the Ca4Mg3 (001) surface (space group I4/mmm, no. 139) was studied in r²SCAN, where its work function φ equals 2.92 eV.
ICl (space group P21/c, no. 14) was studied in HSE, where its computed smallest direct band-gap energy E_g,dir equals 2.80 eV and its computed E_gap with SO coupling equals 2.60 eV.
LaCu4Zn2 (space group Pnma, no. 62) was studied in r²SCAN+rVV10, where its mean surface energy of the equilibrium morphology equals 1.49 J m⁻², its relative area of the most exposed facet family in the Wulff construction equals 21 %, its equilibrium crystal shape (ECS) flatness equals 1.09, its equilibrium crystal shape (ECS) elongation equals 1.02, its ECS sphericity equals 0.97 and its energy of formation for a particle 5 nanometres in size equals -0.029 eV atom⁻¹.
La4Mg (space group I4/mmm, no. 139) was studied in optB86b-vdW, where its magnetic moment per atom equals 0.00 μB/atom.
Within r²SCAN, TlSn2Te3 (space group P-3m1, no. 164) is found to have a magnetic moment per atom of 0.00 μB/atom.
Within r²SCAN, Sr3Ru4O12 (space group I4/mmm, no. 139) is found to have a magnetic moment per atom of 0.53 μB/atom.
ordered CdGe0.5Si0.5As2 (space group I-4, no. 82) was studied in the study of doping limits (r²SCAN, against HSE06's band edges), where its n-type dopability limit below the conduction-band minimum (CBM) equals -0.235 eV and its p-type Fermi level limit above E_v equals -0.22 eV.
Within r²SCAN+rVV10, rhombohedral Bi2Te3 (space group R-3m) is found to have a barrier height for layer gliding of 2.91 meV/Å^2.
AgP3Se6 (space group R3, no. 146) was studied in r²SCAN+D4, where its E_form equals -0.08 eV atom⁻¹.
Within a fit to the RPA's screening (on r²SCAN's bands), ZnBe2Te3 (space group Cc, no. 9) is found to have a reciprocal screening length of 1.20 Å⁻¹.
Within r²SCAN, CrZr31N32 (space group Pm-3m, no. 221) (non-spin-polarized) is found to have a computed energy gap of 0.00 eV.
The (10-1) surface of Sc5O6 (space group C2/m) was studied in r²SCAN+rVV10, where its γ_surf equals 1.32 J m⁻².
Within r²SCAN, TmCoSi3 (space group Cmmm) is found to have an equilibrium crystal shape (ECS) elongation of 1.29, an equilibrium crystal shape (ECS) flatness of 1.009, a relative area of the most exposed facet family in the Wulff construction of 34 %, a mean surface energy of the equilibrium morphology of 1.67 J m⁻², an energy of formation for a particle 5 nanometres in size of -0.415 eV atom⁻¹ and an ECS sphericity of 0.94.
Within r²SCAN, Y12Co5Ga (space group Immm) is found to have a magnetic moment per atom of 0.00 μB/atom.
Lu2Rh9B6 (space group P6/mmm, no. 191) was studied in r²SCAN, where its shear modulus G equals 110 GPa and its modulus of elasticity equals 283 GPa.
PtC4O2N2H10Cl2 (space group P-1, no. 2) was studied in r²SCAN+rVV10, where its volume equals 10.3 Å^3/atom. Experiment gives it a volume of 10.93 Å³/atom (100 K, diffraction).
Er2Rh9B6 (space group P6/mmm, no. 191) was studied in r²SCAN, where its shear modulus G equals 110 GPa and its modulus of elasticity equals 283 GPa.
Within RPBE, Cu3Ag4 (space group I4/mmm, no. 139) (remark: on (001)) is found to have a double-layer capacitance (RPBE) of 16.5 μF/cm² and a PZC (RPBE) of -0.65 V.
Within r²SCAN, the defect stannite ZnGa2Se4 (103) surface (space group I-42m, no. 121) is found to have a γ_surf of 0.43 J m⁻².
ScZr6N8 (space group Fm-3m) was studied in r²SCAN, where its incompressibility equals 240 GPa.
Within the study of a defect (r²SCAN, against HSE06's band edges), the point defect V_Ag in Ag2GeO3 (space group P212121, no. 19) is found to have a defect formation energy at mid-gap under the most favorable growth conditions of 1.06 eV.
Mg2Rh5SiB2 (space group P4/mbm, no. 127) was studied in r²SCAN, where its shear modulus G equals 107 GPa and its modulus of elasticity equals 276 GPa.
Within r²SCAN+U, Mg3FeO4 (space group C2/m, no. 12) is found to have a volume of 9.6 Å^3/atom.
Within r²SCAN, the KLiSe (001) surface (space group P4/nmm, no. 129) is found to have an ionization potential (IP) of 3.00 eV.